Formula, Space group, System, Theory, Remark, Result, experiment
silver bromide, -, free-standing 2D crystal, HSE06, -, calculated energy band gap 3.1 eV, -
CrMoC, I-4m2, -, PET-OMat-S (machine-learned potential), -, lowest zone-centre optic mode frequency (negative when imaginary) 112.1 cm⁻¹, -
ZrTaVSi6, P2, -, PET-OMAD-S (machine-learned potential), -, E_form -0.6 eV atom⁻¹, -
Pb2HfNbO6, Pmm2, -, SevenNet-0 (machine-learned potential), -, E_form -2.3 eV atom⁻¹, -
Co6PtNi, P-6m2, +0.8% uniaxial strain along [0001], PBEsol, -, density of electronic states g(E) within roughly 0.2 eV on either side of the Fermi level 0.700 states/eV per atom; spin polarization P close to the Fermi level -53.89 %; largest atomic spin magnetic moment 1.689 Bohr magnetons; strain energy 0.802 meV per atom; uniaxial stress (tension positive) 3.021 GPa, -
Hf2TiGeSi4, Pm, +1.2% uniaxial strain along [010], PBE, -, lattice parameter a 5.284 angstrom; lattice constant b 3.638 angstrom; unit-cell parameter c 7.055 angstrom; density 7.222 g/cc; average nearest-neighbour interatomic distance 2.516 angstrom; minimum distance from Hf to its nearest neighbors 2.706 angstrom, -
Al2TeSe, R3m, -, PBE+D3(BJ), -, cell volume per atom 27 Å^3/atom, -
NbTi3Si4, Pmmm, -, LDA, -, density of electronic states g(E) within roughly 0.2 eV on either side of the Fermi level 0.567 states/eV per atom, -
Li9P2N, R-3m, -, PBEsol, -, electron effective mass 0.37 m₀, -
Co9Cu5, P3m1, -, PET-OMat-S (machine-learned potential), -, B0 169 GPa, -
GeSiN2O, Cm, -1% biaxial strain in the (001) plane, HSE03, -, calculated minimum direct energy gap 5.221 eV, -
Bi7AsSe4, P3m1, -, WC, doubtful: it includes the strain energy of another functional's geometry, E_form -0.2 eV atom⁻¹, -
TiTa3Co8, P-4m2, on the lattice of TiMo3Co8, PBEsol, -, magnetization M 0.2 μB/atom, -
brannerite-type MnV2O6, C2/m, -1% biaxial strain in the (010) plane, PBEsol, -, cell volume per atom 11 Å^3/atom, unstrained MnV2O6 (C2/m): volume 11.39 Å³/atom (diffraction)
chalcopyrite zinc silicon arsenide, -, -, LDA, -, calculated minimum direct energy gap 1.093 eV, "smallest direct gap 2.12 eV (300 K, reflectance spectra)"
wurtzite cadmium selenide, P6_3mc, -, PBEsol, -, lattice parameter a 4.307 angstrom; unit-cell parameter c 7.030 angstrom; density 5.628 g/cc; average nearest-neighbour interatomic distance 2.636 angstrom, "a = 4.299, c = 7.01 Å (wurtzite, 298 K), density 5.67 g/cm³ (hexagonal)"
CdHgSSe, P3m1, +0.75% uniaxial strain along [11-20], Stillinger-Weber (force field), without LO-TO splitting, ω_max(Γ) 357 cm⁻¹, -
rock salt aluminum nitride, -, +1.6% biaxial strain in the (111) plane, PBE+D2, -, cell volume per atom 9 Å^3/atom, unstrained AlN (P63mc): volume 10.43 Å³/atom (diffraction)
CdZn4O5, I-4m2, -, r2SCAN, -, E_form -1.5 eV atom⁻¹, -
ordered InTe0.5Se0.5, -, "free-standing 2D crystal, -2% uniaxial strain in its plane, at right angles to a shortest lattice vector", HSE06, doubtful, ionisation energy 5.6 eV, -
RbSr2AsBr2, P-6m2, -, r2SCAN, -, cell volume per atom 36 Å^3/atom, -
In2Ga3AlAs6, P1, -, PET-OMAD-S (machine-learned potential), -, cell volume per atom 24 Å^3/atom, -
CrNi3, R-3m, -, vdW-DF, doubtful, magnetization M 0.2 μB/atom, -
RhCo2Ni, Pmm2, "+2.4% uniaxial strain along [010], other dimensions held", PET-OMat-S (machine-learned potential), -, strain energy 6.460 meV per atom; uniaxial stress (tension positive) 7.288 GPa, -
VTiCN, P4/mmm, -, PET-OMat-S (machine-learned potential), -, E_form -1.0 eV atom⁻¹, -
boron nitride, P-6m2, -, PBEsol, -, calculated energy band gap 4.2 eV, optical gap 6.04 eV (deep-UV cryogenic micro-photoluminescence of the exciton)
Ce3ZrO8, C2/c, +2.4% biaxial strain in the (010) plane, PBEsol, -, cell volume per atom 13 Å^3/atom, -
In4AuSb5, Cm, -, PBE, -, E_form -0.1 eV atom⁻¹, -
LiSb, P4/mmm, -, r2SCAN, -, cell volume per atom 22 Å^3/atom, -
RhCuAl4, Cmmm, -, SCAN, -, density of electronic states g(E) within roughly 0.2 eV on either side of the Fermi level 0.388 states/eV per atom, -
Nb4VN5, I4/mmm, -, LDA, doubtful: it includes the strain energy of another functional's geometry, E_form -1.4 eV atom⁻¹, -
Pb2TiSnO6, I4mm, -, MACE-MPA-0 (machine-learned potential), -, E_form -2.0 eV atom⁻¹, -